Calculated properties

In experiments on FeSO4·H2O (C2/c), the highest zone-centre phonon is 3368 cm⁻¹ (powder, 295 K, Raman). When szomolnokite (FeSO₄·H₂O) (C2/c) (element: Fe) is calculated with PET-OMat, harmonic (on a structure that the potential relaxed and DFT didn't), the lowest optical phonon at Γ (negative if imaginary) by a learned potential is 64 cm⁻¹, the highest phonon at Γ without the LO shift by a learned potential is 3230 cm⁻¹, the lowest phonon among the waves that double the cell (negative if imaginary) by a learned potential is 55 cm⁻¹, the most imaginary phonon (negative, or 0 if there is none) by a learned potential is 0 cm⁻¹, the top of the phonon spectrum by a learned potential is 3272 cm⁻¹ and the mean phonon frequency by a learned potential is 723 cm⁻¹.
When FeO2H (α, goethite, Pnma) is measured, the density is 4.269 g/cm³ (at STP). When FeO₂H (Fdd2) is calculated with DFT-r2SCAN, the density is 4.51 g/cm³, the energy above competing phases is 25 meV/atom and the cohesive energy is 4.59 eV/atom.
When SnFeNa₃S₅ (C222) is calculated with DFT-r2SCAN, the net moment is 0.00 μB per atom.
We ran DFT-r2SCAN on IrFeCa₂O₆ double perovskite and found that its largest atomic moment is 3.74 μB and its size of the spin polarisation at Fermi level is 0.0 %.
We ran r2SCAN+D4 on α-HfNBr and found that its energy of formation is -1.94 eV per atom.
When InK₃BrCl₃ (Pm-3m) is calculated with DFT-r2SCAN, the net moment is 0.00 μB per atom.
When Mn2VO6 (P-421m) is calculated with r2SCAN+U, the density is 5.00 g/cm³ and the energy above competing phases is 25 meV/atom.
When PtBr₄ (I4₁/a) is calculated with r2SCAN+rVV10, the volume is 28.4 Å³ per atom.
When MgSiSe3 (P21) is calculated with r2SCAN+rVV10, the volume is 26.3 Å³ per atom.
When Fe3Pt (Cu3Au (L1_2) type, ordered, Pm-3m) is measured, the saturation moment per atom is 2.2 μB (extrapolated to 0 K, magnetization). When Fe3Pt (I4/mmm) is calculated with DFT-r2SCAN, the net moment is 2.32 μB per atom.
We ran DFT-r2SCAN on Bi₄Li₆Na₅ (P-43m) and found that its volume is 23.3 Å³ per atom.
We ran DFT-r2SCAN on Ga₂ZnSc (P4/mmm) and found that its computed band gap is 0.00 eV.